formula, symmetry, functional, volume [Å³/atom], experiment
ordered Cd0.6Zn0.1Hg0.3Se0.2Te0.8, "C2, no. 5", Stillinger-Weber (force field), 32.0, -
C4 Ta3 Zr1, "Pm-3m, no. 221", r²SCAN+D3(BJ)-ATM, 11.4, -
ordered Na2Si0.5Ge0.5S2O, "Cm, no. 8", SevenNet-l3i5 (machine-learned potential), 21.3, -
Ge3 Pd2 Pt4, "Amm2, no. 38", PET-MAD-S 1.6 (machine-learned potential), 15.4, -
Ge1 Si1 W1, "I4mm, no. 107", DFT-PBE, 14.6, -
N2 Si1 Zn1, "R3m, no. 160", PET-OMAD-S (machine-learned potential), 10.5, -
ordered CdS0.25Te0.25Se0.5, "Pm, no. 6", DFT (LDA), 27.8, -
C1 Ge4 Si2 Sn3, "Imm2, no. 44", PET-OMat-S (machine-learned potential), 23.2, -
Ga1 Li1 Si1, "F-43m, no. 216", PET-OMat-S (machine-learned potential), 16.9, volume = 18.83 Å³/atom (diffraction)
S2 Se1 Zn3, "R3m, no. 160", DFT-PBEsol, 20.3, -
Mo1 S1 Te1, "R3m, no. 160", SevenNet-0+D3(BJ) (machine-learned potential), 20.2, -
Au1 Sn3 Zr5, "P63/mcm, no. 193", r²SCAN+rVV10+SOC, 21.6, -
Ag1 Cu1 In2 Ni4, "Pm, no. 6", SevenNet-0 (machine-learned potential), 14.1, -
ordered Na4Sn0.5Ge0.5O3, "P1, no. 1", SevenNet-0 (machine-learned potential), 16.5, -
Al2 In1 O6 Sc1, "R3, no. 146", vdW-DF-cx, 10.5, -
ordered W0.25Mo0.75, "P4/mmm, no. 123", EAM (force field), 15.8, -
ordered Ba0.5Sr0.5Hf0.5Zr0.5O3, "Pmmm, no. 47", DFT-PBEsol, 14.2, -
Al1 Ga1 O3, "R3c, no. 161", SevenNet-l3i5 (machine-learned potential), 9.4, -
Cd2 Hg1 Mg2 O6 Zn1, "Cm, no. 8", DFT (r2SCAN), 14.0, -
H1 Li4 N1, "I41/a, no. 88", PET-MAD-S 1.6 (machine-learned potential), 9.6, "volume = 9.79 Å³/atom (293 K, diffraction)"
NaLiTaNbO6, R3, SevenNet-0 (machine-learned potential), 11.8, -
As2 Ca1 Mg2, "C2/m, no. 12", DFT (LDA), 22.2, As2 Ca1 Mg2 (P-3m1): volume = 23.26 Å³/atom (diffraction)
Lu1 O8 V2 Y1, "I-4m2, no. 119", PET-MAD-S 1.6+D3(BJ) (machine-learned potential), 12.9, -
Cs1 I3 Ti1, "Pm-3m, no. 221", SevenNet-l3i5 (machine-learned potential), 39.8, -